We ran r2SCAN on RuPd3Co2 (P3m1) and found that its density of states within about 0.2 eV of the Fermi level is 1.116 states/eV per atom, its spin polarisation near the Fermi level is -16.04 % and its largest spin moment on one atom is 2.102 μB. When Ni₉Fe₂Cr (P4/mmm) is calculated with SevenNet-l3i5 (machine-learned potential), the formation energy is -0.1 eV per atom. When Pd₅Co (R32) (-1% biaxial strain in the (0001) plane) is calculated with PBEsol+DMFT, the largest lasting moment of a d shell in the paramagnet is 1.913 μB and the largest instantaneous moment of a d shell is 2.039 μB. When GaIn₄Ti₅ (P4/mmm) (-3% uniaxial strain along [110]) is calculated with r2SCAN, the lattice constant a is 2.917 Å, the lattice constant c is 21.27 Å, the density is 7.055 g/cm³, the mean distance to the nearest neighbour is 2.864 Å, the shortest distance from Ti to its first shell of neighbours is 2.739 Å and the longest distance from Ti to its first shell of neighbours is 3.065 Å. When RhNaCl₆ (R3̄) is calculated with PBEsol+DMFT, the largest lasting moment of a d shell in the paramagnet is 0.317 μB, the largest instantaneous moment of a d shell is 1.390 μB and the mass enhancement of the quasiparticles is 1.129. We ran HSE06+D3 on Xe (P63/mmc) (remark: doubtful: two programs disagree under rVV10) and found that its volume is 72 Å³ per atom. We ran r2SCAN on RhCo₃Pt₂ (Pmm2) and found that its largest spin moment on one atom is 2.180 μB. When YbB12 (Fm-3m) is calculated with PBEsol, the volume is 8 Å³ per atom. When it is measured, the volume is 7.98 Å³/atom (88 K, diffraction). When Pd5PbAs (P4/mmm) (-2.4% biaxial strain in the (001) plane, other dimensions held) is calculated with OFR2, the reflectance at 589 nm is 64.17 %, the refractive index at 589 nm is 2.953, the extinction coefficient at 589 nm is 4.163, the refractive index at 193 nm is 1.544 and the extinction coefficient at 193 nm is 1.775. We ran SOGGA on CaZnAsI (R-3m) (+1.8% shear strain between [1-100] and [0001]) and found that its hole mass (harmonic mean over directions) is 0.269 m_e. We ran r2SCAN on Ge2Si2C (Imm2) (-1.2% biaxial strain in the (100) plane) and found that its lattice constant a is 3.630 Å, its lattice constant b is 3.591 Å, its lattice constant c is 25.61 Å, its density is 4.246 g/cm³, its mean distance to the nearest neighbour is 2.159 Å and its shortest distance from Si to its first shell of neighbours is 2.035 Å. When tetragonal TiCaO₃ is calculated with PBEsol, the lowest optical phonon at the zone centre (negative if imaginary) is -105.4 cm⁻¹. When CrAgCuO₄ (I4̄) is calculated with vdW-DF2, the volume is 16 Å³ per atom. We ran MACE-MPA-0 (machine-learned potential) on HfW2C2 (R-3m) and found that its volume is 12 Å³ per atom. When GaHf₂C (R3m) is calculated with PET-OMat-S (machine-learned potential), the volume is 17 Å³ per atom. When La2Ni3MnSi4 (P-4m2) (on the lattice of La2Ni3MnGe4) is calculated with LDA, the net magnetic moment is 0.2 μB per atom. We ran HSE06 on paratellurite (TeO₂) (-1% uniaxial strain along [001]) and found that its computed band gap is 4.1 eV. As measured, unstrained TeO2 (α, P41212) has an optical gap of 3.75 eV. We ran r2SCAN on GeAs₂S₂Te₂ (Pmm2) and found that its density is 5.006 g/cm³, its mean distance to the nearest neighbour is 2.434 Å, its lattice constant a is 5.545 Å, its lattice constant b is 5.662 Å, its lattice constant c is 11.45 Å and its mean distance from the As site to its first shell of neighbours is 2.812 Å. When Pt₃Sr₄P (Pmm2) is calculated with PBEsol, the elastic Debye temperature is 203.0 K. When Ir₄W (I4/m) is calculated with SevenNet-l3i5 (machine-learned potential), the volume is 15 Å³ per atom. When SnAl₅Ag₁₂ (P6̄2m) is calculated with LDA, the density of states within about 0.4 eV of the Fermi level is 0.300 states/eV per atom. We ran PBEsol on NiRu₃ (Pmm2) (+0.75% biaxial strain in the (001) plane) and found that its volume is 13 Å³ per atom. We ran LAK on SbBi3 (Im-3m) (remark: doubtful) and found that its mean Fermi velocity is 9.045 10⁵ m/s. We ran LDA on SnCo₂Ti (P4/mmm) (-1% biaxial strain in the (001) plane) and found that its density of states within about 0.2 eV of the Fermi level is 1.006 states/eV per atom, its mean Fermi velocity is 1.855 10⁵ m/s, its spin polarisation near the Fermi level is -23.70 % and its largest spin moment on one atom is 0.599 μB. As measured, unstrained SnCo2Ti (Fm-3m) has an ordered moment of 1.03 μB (for Co, Moment per Co).